Computed values

* Mg2CdPuO6 (R3): DFT-r2SCAN cell volume per atom 12.2 Å^3/atom
* Zr2TiNi (P4mm): DFT-r2SCAN cell volume per atom 18.1 Å^3/atom
* cubic InNb₁₅ (Pm3̄m): DFT-r2SCAN cell volume per atom 18.2 Å^3/atom
* Hf2MnAu (P4/mmm): DFT-r2SCAN cell volume per atom 18.5 Å^3/atom
* monoclinic CuPd₆Zn₃ (P2₁/m): DFT-r2SCAN cell volume per atom 14.0 Å^3/atom
* tetragonal Co₂GaIn₂Sc₅ (P4/mbm): DFT-r2SCAN cell volume per atom 19.5 Å^3/atom
* cubic Br₆Rb₂Tc (Fm3̄m): r2SCAN+rVV10 cell volume per atom 31.3 Å^3/atom
* tetragonal Ag₃Ca₅ (I4/mcm): DFT-r2SCAN cell volume per atom 29.6 Å^3/atom [measured: volume = 30.32 Å³/atom (diffraction)]
* triclinic C₂₆H₃₆N₄O₈Zn (P1̄): r2SCAN+rVV10 cell volume per atom 8.6 Å^3/atom
* monoclinic Ac₂LiO₆Pd (P2₁/c): DFT-r2SCAN cell volume per atom 12.6 Å^3/atom
* monoclinic PdSi₂Sr₂ (C2/m): DFT-r2SCAN cell volume per atom 25.1 Å^3/atom
* rhombohedral Ni₃O₆Pd (R3): r2SCAN+U cell volume per atom 9.7 Å^3/atom
* Mn2Fe3Nb(PO4)6 (R3): r2SCAN+U cell volume per atom 12.5 Å^3/atom
* monoclinic Bi₂Sc₃Se (C2/m): r2SCAN+rVV10 cell volume per atom 24.5 Å^3/atom
* monoclinic AuSe₄Sn (C2/m): r2SCAN+rVV10 cell volume per atom 22.9 Å^3/atom
* tetragonal Sb₂Zn (P4₃2₁2): r2SCAN+rVV10 cell volume per atom 30.6 Å^3/atom
* BaAg6Si2 (P4/mmm): DFT-r2SCAN cell volume per atom 19.8 Å^3/atom
* trigonal Li₃CmBi₂ (P3̄m1): DFT-r2SCAN cell volume per atom 23.4 Å^3/atom
* Cs3TiF8 (Cmcm): DFT-r2SCAN cell volume per atom 21.5 Å^3/atom
* tetragonal GaPd₆Pt (P4/mmm): DFT-r2SCAN cell volume per atom 14.8 Å^3/atom
* Mg2Ni3Rh (R-3m): DFT-r2SCAN cell volume per atom 13.5 Å^3/atom
* rhombohedral Al₄LaSc (R3̄m): DFT-r2SCAN cell volume per atom 20.4 Å^3/atom
* cubic CuIrSnTi (F4̄3m): DFT-r2SCAN cell volume per atom 15.5 Å^3/atom
* monoclinic GaIr₂ (P2/m): DFT-r2SCAN cell volume per atom 14.1 Å^3/atom